Simulation summary

| Formula | Space group | System | Method | Result | measured |
|---|---|---|---|---|---|
| LaSb3O8 | Cm | on the lattice of LaBi3O8 | HSE06@PBE | calculated energy gap 2.21 eV | - |
| delta-HfN | - | - | PBEsol | cell volume per atom 11.4 Å3/atom | volume 11.53 Å³/atom (diffraction) |